Simulation summary

Formula & Symmetry & Method & Average volume per atom [A^3/atom] & observed \\
\hline
CuPt-ordered Ga2PAs & R3m & r²SCAN & 21 & - \\
NaCl-type ScSb & - & GGA-PBE & 26 & volume 25.14 Å³/atom (diffraction) \\